linear response in PBEsol run on copper zirconium sulfide (Cu2ZrS4) [P-3m1] finished: electron-phonon coupling constant λ = 0.41
DFT-HSE06 run on CaFeO3 [P21/c] finished: max. atomic moment = 3.84 Bohr magnetons, saturation magnetization = 0.00 T; vs observed: ordered moment = 3.5 μB (for Fe, the larger of two sites' moments, by neutron diffraction)
r2SCAN+rVV10 run on BaSn(BO3)F [Pm] finished: crystallographic density Dx = 4.87 g/cm^3, energy relative to competing phases = 160 meV/atom, atomisation energy per atom = 5.71 eV/atom
DFT-r2SCAN run on lanthanum cobalt germanide (LaCoGe2) [R-3m] finished: cell volume per atom = 19 Å³ per atom
r2SCAN+rVV10 run on Cs2TiO2F2 [Cm] finished: crystallographic density Dx = 5.07 g/cm^3, energy relative to competing phases = 89 meV/atom, atomisation energy per atom = 5.03 eV/atom
DFT-r2SCAN run on lanthanum copper gold phosphide (LaCu4AuP2) [P4/mmm] finished: crystallographic density Dx = 7.92 g/cm^3, energy relative to competing phases = 98 meV/atom, DOS(EF) = 0.34 per eV per atom
r2SCAN, averaged at 300 K run on Mg2PI [R-3m] finished: average hole effective mass = 1.21 mₑ
r2SCAN+rVV10 run on KNbO2F2 [P21/m] finished: net magnetic moment μ = 0.0 μ_B/atom
DFT-r2SCAN run on Ag2ZrTeO6 [R-3] finished: cell volume per atom = 12 Å³ per atom
DFT-PBEsol run on intermetallic Zr3Zn [P4/mmm] finished: net magnetic moment μ = 0.0 μ_B/atom
r2SCAN, of the electrons alone, at long wavelengths run on sodium magnesium fluoride (NaMgF3) [Pm-3m] finished: birefringence magnitude = 0.000, index of refraction = 1.369; vs observed: NaMgF3 (neighborite, Pnma): size of the birefringence = 0.003 (at 589 nm), refractive index = 1.364 (at 589 nm, mean, nearly isotropic)
r2SCAN with independent particles and HSE06's gap run on InGeTe3 [R-3] finished: photovoltaic efficiency limit for an absorber thickness of 50 nm = 16.0 %
DFT-HSE06 run on Y(NH2)3 [P63/m] finished: calculated band gap Eg = 4.1 eV
DFT-r2SCAN run on β-Si3N4 finished: formation energy per atom = -1.3 eV/atom; vs observed: formation enthalpy = -828 kJ/mol, or -1.226 eV/atom (powder, 298.15 K, fluorine combustion calorimetry)
r2SCAN+rVV10 run on HgPb2P2 [P-3m1] finished: crystallographic density Dx = 7.34 g/cm^3, energy relative to competing phases = 97 meV/atom, atomisation energy per atom = 2.74 eV/atom
optB86b-vdW run on ErOI [P4/nmm] (remark: 4f moments left out) finished: net magnetic moment μ = 0.0 μ_B/atom
DFT-r2SCAN run on Ag2YBiS4 [R-3m] finished: calculated band gap Eg = 1.1 eV
DFT-r2SCAN run on intermetallic Na2LiPd4In [P4/mmm] finished: shear modulus = 25.6 GPa, modulus of elasticity in tension = 68.2 GPa
r2SCAN+rVV10 run on lanthanum aluminum bromide (LaAl3Br12) [P3121], window: 120 400 finished: dominant Raman peak position (120–400 cm⁻¹ window) = 215 1/cm, Raman efficiency of the most intense line between 120 and 400 cm⁻¹ = 94.1 10⁻⁹ per cm and steradian, differential Raman cross-section per unit volume summed over all non-LO lines between 120 and 400 cm⁻¹ = 238.3 10⁻⁹ per cm and steradian, integrated intensity of the strongest Raman peak between 120 and 400 cm⁻¹ relative to the whole spectrum = 21 %, ω_max(Γ) without LO-TO splitting = 474 1/cm
r2SCAN+rVV10 run on ordered Rb0.5Li0.5Cl [Cmcm] (remark: without LO-TO splitting) finished: highest optical phonon frequency at Γ = 392 1/cm
r2SCAN+rVV10 run on CdZr(BO3)2 [R32] finished: calculated band gap Eg = 4.4 eV
DFT-r2SCAN run on Heusler Ru2MnGa [Fm-3m] finished: formation energy per atom = -0.3 eV/atom
DFT-HSE06 run on calcite CaCO3 [R-3c] finished: formation energy per atom = -2.4 eV/atom; vs observed: formation enthalpy = -1206.9 kJ/mol, or -2.5017 eV/atom (calcite)
DFT-HSE06 run on KYO2 [P63/mmc] finished: net magnetic moment μ = 0.0 μ_B/atom
DFT-r2SCAN run on sodium gallium sulfide (Na3Ga3S4) [C2/m] (remark: without LO-TO splitting) finished: highest optical phonon frequency at Γ = 360 1/cm
r2SCAN+rVV10 run on CaGeTe2 [Fd-3m] finished: formation energy per atom = -0.9 eV/atom
r2SCAN+rVV10 run on CsCl-type RbCl finished: net magnetic moment μ = 0.0 μ_B/atom
DFT-r2SCAN run on intermetallic Ni2Pd2Be3Al [P4/mmm] finished: net magnetic moment μ = 0.0 μ_B/atom
DFT-r2SCAN run on MoBeB [Cmcm] finished: crystallographic density Dx = 6.31 g/cm^3, energy relative to competing phases = 185 meV/atom, atomisation energy per atom = 5.43 eV/atom, DOS(EF) = 0.42 per eV per atom
DFT-r2SCAN run on wurtzite-derived Zn2SbN3 [Cmc21] finished: electron effective mass = 0.11 mₑ
DD-r2SCANH with spin-orbit coupling run on chalcopyrite AgGaSe2 [I-42d] finished: calculated band gap Eg = 1.5 eV; vs observed: band gap = 1.8 eV (powder, optical band gap)
DFT-r2SCAN run on Ge2O3Te [Ima2] finished: net magnetic moment μ = 0.0 μ_B/atom